DFT results

## Ru3CaB2 in P6/mmm
r²SCAN results
mean atomic volume: 13.2 Å3/atom

## hexagonal GdSi2
r²SCAN results
mean atomic volume: 19.4 Å3/atom

## CrO2 in C2/m
r2SCANh results
mean atomic volume: 9.6 Å3/atom
lab value: CrO2 (P42/mnm): volume = 9.50 Å³/atom (diffraction)

## Pd6As2Se11 in P1
r²SCAN results
mean atomic volume: 25.0 Å3/atom